In2Te3, sheet, under an in-plane biaxial strain of +1% | SCAN | work function 5.58 eV
anatase (TiO2) | DFT (PBEsol) | density 3.901 g/cm³ | mean distance to the nearest neighbour 1.929 Å | lattice constant a 3.773 Å | lattice constant c 9.552 Å | shortest distance from Ti to another atom 1.929 Å [experiment: density 3.9 g/cm³ (anatase, specific gravity), a = 3.78, c = 9.51 Å (anatase, 300 K)]
YSc4InN6 (space group Amm2, orthorhombic), (001)-plane biaxial strain: -2.4% | r2SCAN meta-GGA | volume 14.0 Å³/atom
Li2TiWO6 (space group P4/mmm, tetragonal) | SevenNet-0 (machine-learned potential) | lowest optical phonon at the zone centre (negative if imaginary) -173.7 cm⁻¹
Pb2ZrSnO6 (space group Pmm2, orthorhombic), uniaxial [100] strain of -1.5% | HSE06@PBE (remark: doubtful: the k-points may have missed a band edge, or a crossing of bands) | calculated band gap 3.96 eV
Y2ScAlN4 (space group I4/mmm, tetragonal) | SevenNet-l3i5 (machine-learned potential) | bulk modulus 182 GPa
Ga4C (space group R-3m, rhombohedral), (0001)-plane biaxial strain: +0.5% | r2SCAN meta-GGA | volume 18.7 Å³/atom
delafossite CuRhO2 (space group R-3m) | DFT (PBEsol) | lattice constant a 3.071 Å | lattice constant c 16.95 Å | density 7.143 g/cm³ | mean distance to the nearest neighbour 1.879 Å [experiment: a = 3.08, c = 17.09 Å]
KYHf2O6 (space group I-42m, tetragonal) | MACE-MPA-0+D3(BJ) (machine-learned potential) | formation energy -3.47 eV/atom
BaPbZrHfO6 (space group I-4, tetragonal) | DFT (PBEsol) | density 8.320 g/cm³ | mean distance to the nearest neighbour 2.208 Å | lattice constant a 5.826 Å | lattice constant c 8.352 Å | mean distance from the Ba site to its 8 nearest neighbours 2.841 Å
RuNiBr6, sheet, on the lattice of RuNiCl6 | DFT (PBEsol) | calculated band gap 0.26 eV
Tl2BC2 (space group I4/mmm, tetragonal) | PET-MAD-S 1.6 (machine-learned potential) | volume 15.4 Å³/atom